First-principles data

| compound | space group | case | theory | remark | result | experiment |
|---|---|---|---|---|---|---|
| B2 ruthenium monoaluminide | Pm-3m | substitutional Ti impurity at the Ru site, sublattice concentration 1/16 | HSE | doubtful: it includes the strain energy of another functional's geometry | ΔE_sub -0.47 eV | - |
| Sn2Ge3C | Imm2 | (100) slab, 7.8 Å thick | GGA-PBEsol | - | electron affinity (EA) 4.24 eV | - |
| Rb3PtH5 | P4/mbm | neutral Rb self-interstitial, pure-element reservoirs, 36-atom supercell | r²SCAN | - | formation energy E_f 1.72 eV | - |
| TaFe2Sn | Fm-3m | - | PBEsol+DMFT | not the ground state | maximum long-time d-shell magnetic moment in the paramagnetic phase 0.824 μB; instantaneous d-shell moment (maximum over sites) 1.849 μB | - |
| β-indium(II) selenide | - | substitutional W impurity at the In site, sublattice concentration 1/16 | B1WC | doubtful | computed maximum bandgap in the neighbourhood of the Fermi energy 0.346 eV; computed E_gap (HOMO-LUMO) 0.000 eV; net spin magnetization integrated over the cell 0.499 μB; highest spin magnetic moment among all atomic sites 0.395 μB | undoped InSe (P63/mmc): band gap = 1.34 eV (12 K, photoluminescence) |
| Ba2CaAu | P4mm | substitutional Sr impurity at the Ba site (9-fold site), sublattice concentration 1/16 | HSE | - | mean density of states in a window of roughly ±0.4 eV centred on E_F 0.837 states/eV per atom | - |
| Sc5SiSeS4 | C2/m | - | MACE-MPA-0 (machine-learned potential) | - | polycrystalline transverse sound velocity 3.821 km/s; θ_D^el 462.0 K | - |
| BaSrGeS4 | P21/m | - | r²SCAN | - | cell length a 6.790 Å; lattice constant b 6.791 Å; c-axis length 8.578 Å; cell angle beta (conventional cell) 108.2 degrees | - |
| ScPd6Ga2 | C2/m | - | r2SCAN+D3(BJ) | - | E_form -0.69 eV per atom | - |
| GaAlO3 | Cm | Pb substituting for Ga (site 2 of 3), 1 in 9 | rev-vdW-DF2 | - | net spin magnetization integrated over the cell 0.925 μB; highest spin magnetic moment among all atomic sites 0.233 μB | - |
| Cu3PSe4 (copper selenophosphate) | I-42m | substitutional As impurity at the P site, sublattice concentration 1/4 | PET-MAD-S 1.6+D3(BJ) (machine-learned potential) | - | ΔE_sub 0.19 eV | - |
| TlCdZrF7 | Cmcm | substitutional Cu impurity at the Cd site, sublattice concentration 1/4 | GGA-PBEsol | - | net spin magnetization integrated over the cell 1 μB; highest spin magnetic moment among all atomic sites 0.752 μB | - |